{"compound": "InGaTe2", "space_group": "P63mc", "system": "sheet, 3 layers", "method": "HSE06@PBE", "remark": "doubtful", "E_vac − E_VBM [eV]": 5.03}
{"compound": "alpha-quartz GeO2", "space_group": "P3221", "system": "(0001) surface, 5.6 Å film", "method": "PBE+D3(BJ)", "E_vac − E_VBM [eV]": 7.80}
{"compound": "monoclinic CsBSe3", "space_group": "P21/c", "system": "(001) facet, 5.9 Å thick", "method": "DFT (PBE)", "E_vac − E_VBM [eV]": 4.52}
{"compound": "rhombohedral BiSbSe3", "space_group": "R3m", "system": "free-standing 2D crystal, 1 monolayer", "method": "r²SCAN+rVV10", "remark": "doubtful", "E_vac − E_VBM [eV]": 5.92}
{"compound": "monoclinic Ge2SSe", "space_group": "P21/m", "system": "free-standing 2D crystal, layer count 3", "method": "DFT-LDA", "E_vac − E_VBM [eV]": 4.94, "measured": "Ge2SSe (alloy, Pnma): ionisation energy = 5.6 eV (XPS)"}
{"compound": "InGa2Sb3", "space_group": "I-4m2", "system": "(100) surface, 6.6 Å film", "method": "HSE06 hybrid DFT", "E_vac − E_VBM [eV]": 4.92}
{"compound": "Cu3In2AlO6", "system": "film with its surfaces parallel to the (100) planes, ~14 Å thick, indexed on the ordered crystal's axes, outermost O replaced by Se", "method": "DFT (PBE)", "E_vac − E_VBM [eV]": 4.96}
{"compound": "MgLa2TiO6", "space_group": "P21/c", "system": "(010) surface, 5.7 Å film", "method": "DFT (PBE)", "E_vac − E_VBM [eV]": 5.13}
{"compound": "B1 magnesium sulfide", "system": "(001) facet, 12.9 Å thick", "method": "DFT (PBEsol)", "E_vac − E_VBM [eV]": 5.50}
{"compound": "zinc-blende SiGe", "space_group": "F-43m", "system": "(110) surface, 5.9 Å film, hydrogen-capped", "method": "DFT-LDA", "E_vac − E_VBM [eV]": 4.75}
{"compound": "silver chloride (AgCl)", "system": "film with its surfaces parallel to the (001) planes, around 11 angstroms thick, outermost silver swapped out for sodium", "method": "DFT (PBEsol)", "E_vac − E_VBM [eV]": 4.61}
{"compound": "PtSi2C2Sn", "space_group": "Imm2", "system": "(010) surface, 9.7 Å film", "method": "DFT (PBE)", "E_vac − E_VBM [eV]": 4.84}
{"compound": "orthorhombic Cd3SeS2", "space_group": "Imm2", "system": "(100) facet, 8.4 Å thick", "method": "DFT (PBEsol)", "E_vac − E_VBM [eV]": 5.90}
{"compound": "rhombohedral BiSbSeTe2", "space_group": "R3m", "system": "free-standing 2D crystal, layer count 3", "method": "PBEsol+D3(BJ)", "remark": "doubtful", "E_vac − E_VBM [eV]": 5.39}
{"compound": "SnBiSbTe4", "system": "neutral tellurium vacancy (V_Te) (next to 3 Bi and 3 Sn) in a sheet, 28-atom simulation cell", "method": "DFT (PBE)", "remark": "doubtful", "E_vac − E_VBM [eV]": 4.49}
{"compound": "monoclinic CdZnCl4", "space_group": "C2/m", "system": "free-standing 2D crystal, layer count 2", "method": "PBEsol+D3(BJ)", "E_vac − E_VBM [eV]": 7.93}